Li2Hg2PSb (space group R3m, #160) (under uniaxial strain of -0.5% in the [1-100] direction) was studied in BLYP, where its electronic DOS in a window of about ±0.2 eV centered on the Fermi energy equals 0.099 states/eV per atom.
C40 niobium disilicide (space group P6422, #181) was studied in PBEsol, where its electronic DOS in a window of about ±0.2 eV centered on the Fermi energy equals 0.391 states/eV per atom.
CdSnSe2 (space group P4/mmm, #123) was studied in HSE06, where its electronic DOS in a window of about ±0.2 eV centered on the Fermi energy equals 0.137 states/eV per atom.
Nb3CN2 (space group I4/mmm, #139) was studied in PBEsol, where its electronic DOS in a window of about ±0.2 eV centered on the Fermi energy equals 0.440 states/eV per atom, its Hill shear modulus equals 173.6 GPa, its VRH-averaged elastic modulus E equals 441.3 GPa, its c11 equals 559.2 GPa, its c12 equals 297.7 GPa and its c13 equals 118.7 GPa.
Within SCAN+rVV10, TaPd2 (space group Immm, #71) (biaxially strained by -0.75% in the (100) plane) is found to have an electronic DOS in a window of about ±0.2 eV centered on the Fermi energy of 0.540 states/eV per atom, an average Fermi velocity of 5.473 10⁵ m/s, a strain-induced change in total energy of 1.698 meV atom⁻¹ and a direction-averaged in-plane stress σip (positive for tension) of -2.344 GPa.
Within HSE06, Y3Zn (space group P4/mmm) is found to have an electronic DOS in a window of about ±0.2 eV centered on the Fermi energy of 0.829 states/eV per atom and an average Fermi velocity of 2.545 10⁵ m/s.
CoRh2Zn (space group P4/mmm, #123) was studied in PBEsol, where its electronic DOS in a window of about ±0.2 eV centered on the Fermi energy equals 1.275 states/eV per atom, its average Fermi velocity equals 2.410 10⁵ m/s, its spin polarization near the Fermi level equals -32.86 %, its Hill shear modulus equals 64.59 GPa, its VRH-averaged elastic modulus E equals 175.7 GPa and its maximum local spin moment equals 2.031 Bohr magnetons.
Within LDA, Y2Fe4Si3Ge (space group Amm2) (-2.4% biaxial strain in the (001) plane) is found to have an electronic DOS in a window of about ±0.2 eV centered on the Fermi energy of 0.994 states/eV per atom.
Within LDA, sodium nickel oxide (space group P21/c, #14) (+4.5% shear, axes [100] and [010]) is found to have an electronic DOS in a window of about ±0.2 eV centered on the Fermi energy of 0.310 states/eV per atom, a spin polarization near the Fermi level of 68.52 % and a maximum local spin moment of 0.675 Bohr magnetons. Experiment gives unstrained NaNiO2 (monoclinic Jahn-Teller distorted layered structure, C2/m) an ordered moment of 1 μB (powder, for Ni, neutron diffraction).
Within PBEsol, Hf2InN (space group P63/mmc, #194) (biaxially strained by +1% in the (11-20) plane) is found to have an electronic DOS in a window of about ±0.2 eV centered on the Fermi energy of 0.358 states/eV per atom, a strain-induced change in total energy of 3.249 meV atom⁻¹ and a direction-averaged in-plane stress σip (positive for tension) of 3.078 GPa.
Within LDA, D03 Cu3Al is found to have an electronic DOS in a window of about ±0.2 eV centered on the Fermi energy of 0.255 states/eV per atom and an average Fermi velocity of 12.17 10⁵ m/s.
TiRuAl2 (space group P-6m2, #187) was studied in LDA, where its electronic DOS in a window of about ±0.2 eV centered on the Fermi energy equals 0.629 states/eV per atom, its average Fermi velocity equals 3.280 10⁵ m/s, its Hill shear modulus equals 86.64 GPa, its VRH-averaged elastic modulus E equals 219.1 GPa, its c11 equals 238.3 GPa and its c12 equals 102.4 GPa.
Within vdW-DF2, Sr2Cu2InSi (space group P4mm, #99) is found to have an electronic DOS in a window of about ±0.2 eV centered on the Fermi energy of 0.587 states/eV per atom.
Ti5Fe (space group P4/mmm, #123) was studied in HSE06, where its electronic DOS in a window of about ±0.2 eV centered on the Fermi energy equals 0.744 states/eV per atom, its Hill shear modulus equals 76.29 GPa, its VRH-averaged elastic modulus E equals 193.4 GPa, its c11 equals 276.7 GPa, its c12 equals 58.11 GPa and its c13 equals 94.34 GPa.
WC-type ruthenium monoboride (biaxially strained by +1.2% in the (11-20) plane) was studied in HSE06, where its electronic DOS in a window of about ±0.2 eV centered on the Fermi energy equals 0.203 states/eV per atom, its average Fermi velocity equals 8.678 10⁵ m/s, its strain-induced change in total energy equals 6.592 meV atom⁻¹ and its direction-averaged in-plane stress σip (positive for tension) equals 8.844 GPa.
CoNi2Ag (space group R-3m, #166) was studied in PBEsol, where its electronic DOS in a window of about ±0.2 eV centered on the Fermi energy equals 1.208 states/eV per atom, its average Fermi velocity equals 2.909 10⁵ m/s, its spin polarization near the Fermi level equals -72.69 %, its Hill shear modulus equals 72.39 GPa, its VRH-averaged elastic modulus E equals 192.3 GPa and its c11 equals 321.0 GPa.
Within HSE12s+SOC, WNbGe2Si2 (space group Cm, #8) is found to have an electronic DOS in a window of about ±0.2 eV centered on the Fermi energy of 0.226 states/eV per atom.
Within OFR2, TaCrC (space group P3m1, #156) (biaxially strained by +0.75% in the (11-20) plane) is found to have an electronic DOS in a window of about ±0.2 eV centered on the Fermi energy of 0.458 states/eV per atom and an average Fermi velocity of 3.760 10⁵ m/s.
Sr2AgMg (space group P4/mmm, #123) was studied in MS2, where its electronic DOS in a window of about ±0.2 eV centered on the Fermi energy equals 0.930 states/eV per atom.
CuAl7 (space group Pmmm, #47) (with the lattice vectors of AgAl7) was studied in GAM, where its electronic DOS in a window of about ±0.2 eV centered on the Fermi energy equals 0.390 states/eV per atom.
HfZrNbN2 (space group R3m, #160) was studied in LDA, where its electronic DOS in a window of about ±0.2 eV centered on the Fermi energy equals 0.351 states/eV per atom.
MoTaC2 (space group P63/mmc) was studied in rev-vdW-DF2, where its electronic DOS in a window of about ±0.2 eV centered on the Fermi energy equals 0.466 states/eV per atom.
NbTiMn4 (space group F-43m) was studied in PBEsol, where its electronic DOS in a window of about ±0.2 eV centered on the Fermi energy equals 1.444 states/eV per atom, its spin polarization near the Fermi level equals -1.19 %, its Hill shear modulus equals 66.76 GPa, its VRH-averaged elastic modulus E equals 182.7 GPa, its c11 equals 298.8 GPa and its c12 equals 196.2 GPa.
Within LDA (VWN), AuCd-type NbPt (under uniaxial strain of -1.6% in the [001] direction) is found to have an electronic DOS in a window of about ±0.2 eV centered on the Fermi energy of 0.843 states/eV per atom and an average Fermi velocity of 4.142 10⁵ m/s.